{"compound": "Mo3Mn3IrPt", "space_group": "Pm", "system": "+4.5% biaxial strain in the (001) plane, other dimensions held", "method": "vdW-DF-C09", "DOS near EF (about ±0.2 eV) [states/eV per atom]": 1.189}
{"compound": "rock-salt GaP", "space_group": "Fm-3m", "system": "at 1.5 GPa", "method": "r²SCAN+rVV10", "DOS near EF (about ±0.2 eV) [states/eV per atom]": 0.498, "mean Fermi speed [10⁵ m/s]": 8.225, "ΔH relative to P63/mmc [meV/atom]": -104.8}
{"compound": "HfSiTe", "space_group": "P4/nmm", "system": "+3% uniaxial strain along [110]", "method": "r2SCAN meta-GGA", "remark": "doubtful", "DOS near EF (about ±0.2 eV) [states/eV per atom]": 0.101}
{"compound": "TaWSe4", "system": "sheet", "method": "r2SCAN meta-GGA", "DOS near EF (about ±0.2 eV) [states/eV per atom]": 0.519}
{"compound": "VAlO2Se2", "space_group": "P-6m2", "method": "LDA+U", "remark": "doubtful", "DOS near EF (about ±0.2 eV) [states/eV per atom]": 0.255, "spin polarisation of the electronic states near the Fermi level [%]": 8.54}
{"compound": "Pt2Si", "space_group": "P-62m", "system": "+3% uniaxial strain along [1-100]", "method": "LDA (VWN)", "DOS near EF (about ±0.2 eV) [states/eV per atom]": 0.195}
{"compound": "MnPtNi2", "space_group": "Pmmm", "method": "WC", "DOS near EF (about ±0.2 eV) [states/eV per atom]": 1.219, "mean Fermi speed [10⁵ m/s]": 2.287, "spin polarisation of the electronic states near the Fermi level [%]": -19.52, "largest on-site spin moment [Bohr magnetons]": 3.440}
{"compound": "NiPtFe", "space_group": "P3m1", "system": "+2% biaxial strain in the (0001) plane, other dimensions held", "method": "r2SCAN meta-GGA", "DOS near EF (about ±0.2 eV) [states/eV per atom]": 0.822, "mean Fermi speed [10⁵ m/s]": 4.129, "spin polarisation of the electronic states near the Fermi level [%]": -59.67, "largest on-site spin moment [Bohr magnetons]": 3.109}
{"compound": "Zintl phase TlNa", "system": "+2% biaxial strain in the (110) plane", "method": "DFT (PBEsol)", "DOS near EF (about ±0.2 eV) [states/eV per atom]": 0.437, "mean Fermi speed [10⁵ m/s]": 6.380}
{"compound": "Cu3Mg3As4", "space_group": "P-43m", "method": "DFT (PBE)", "DOS near EF (about ±0.2 eV) [states/eV per atom]": 0.508}
{"compound": "PtRhW6", "space_group": "P4/mmm", "system": "+1% biaxial strain in the (001) plane", "method": "DFT (PBEsol)", "DOS near EF (about ±0.2 eV) [states/eV per atom]": 0.894, "E_strained − E_unstrained [meV/atom]": 2.548, "average of the two in-plane principal stresses (tension taken as positive) [GPa]": 2.771}
{"compound": "VNaS2", "space_group": "P-3m1", "method": "DFT-LDA", "DOS near EF (about ±0.2 eV) [states/eV per atom]": 1.112, "mean Fermi speed [10⁵ m/s]": 0.851, "spin polarisation of the electronic states near the Fermi level [%]": 92.77, "largest on-site spin moment [Bohr magnetons]": 1.746}
{"compound": "2H-TaS2", "space_group": "P6_3/mmc", "method": "PBE+D3(BJ)", "DOS near EF (about ±0.2 eV) [states/eV per atom]": 0.739, "Drude plasma energy ħω_p averaged over directions [eV]": 3.172, "Drude plasma frequency for light polarized in the basal plane [eV]": 3.742, "ωp ∥ c [eV]": 1.478, "direction-averaged ρλ [10⁻¹⁶ Ω m²]": 15.47, "(ρλ)_ab [10⁻¹⁶ Ω m²]": 11.08, "experiment": "plasma energy = 2.98 eV (roughly, in the basal plane, from the integrated optical conductivity, on a single crystal), plasma energy = 2.98 eV (single crystal, in the basal plane, in-plane reflectivity)"}
{"compound": "S", "space_group": "Cmmm", "method": "DFT (PBE)", "DOS near EF (about ±0.2 eV) [states/eV per atom]": 0.464, "mean Fermi speed [10⁵ m/s]": 14.66}
{"compound": "ZnCdSn2O4", "space_group": "P4/mmm", "method": "LDA+SOC", "DOS near EF (about ±0.2 eV) [states/eV per atom]": 0.186}
{"compound": "Pt4SiGe3", "space_group": "Pm", "system": "+0.5% biaxial strain in the (010) plane", "method": "DFT (PBEsol)", "DOS near EF (about ±0.2 eV) [states/eV per atom]": 0.246, "E_strained − E_unstrained [meV/atom]": 0.417, "average of the two in-plane principal stresses (tension taken as positive) [GPa]": 0.918}
{"compound": "PtZrSb2Cl2", "space_group": "P2/m", "system": "on the lattice of ZrPtAs2Cl2", "method": "DFT (PBE)", "remark": "doubtful", "DOS near EF (about ±0.2 eV) [states/eV per atom]": 0.278}
{"compound": "MnTe", "space_group": "P63/mmc", "system": "+2% biaxial strain in the (0001) plane, other dimensions held", "method": "AM05", "remark": "doubtful", "DOS near EF (about ±0.2 eV) [states/eV per atom]": 0.319}
{"compound": "breithauptite (NiSb)", "space_group": "P63/mmc", "system": "+1.5% biaxial strain in the (0001) plane, other dimensions held", "method": "DFT (PBE)", "DOS near EF (about ±0.2 eV) [states/eV per atom]": 0.618, "mean Fermi speed [10⁵ m/s]": 5.914, "E_strained − E_unstrained [meV/atom]": 6.200, "average of the two in-plane principal stresses (tension taken as positive) [GPa]": 3.512}
{"compound": "MoWN2", "space_group": "Pmm2", "method": "revTPSS", "remark": "doubtful: the average over energy may be far from the value at the Fermi level itself, and can even change the other way", "DOS near EF (about ±0.2 eV) [states/eV per atom]": 0.523}
{"compound": "ZrTiSi2", "space_group": "Pmc21", "method": "PBE+rVV10L", "DOS near EF (about ±0.2 eV) [states/eV per atom]": 0.291}
{"compound": "In4Cu", "space_group": "C2/m", "system": "at 6 GPa", "method": "RPBE", "DOS near EF (about ±0.2 eV) [states/eV per atom]": 0.402}
{"compound": "AlW4Nb2Ta", "space_group": "P4/mmm", "system": "+3.6% biaxial strain in the (110) plane", "method": "DFT-LDA", "DOS near EF (about ±0.2 eV) [states/eV per atom]": 0.948}
{"compound": "zinc-blende BiIn", "system": "-2.4% biaxial strain in the (110) plane", "method": "DFT (PBE)", "remark": "doubtful", "DOS near EF (about ±0.2 eV) [states/eV per atom]": 0.114}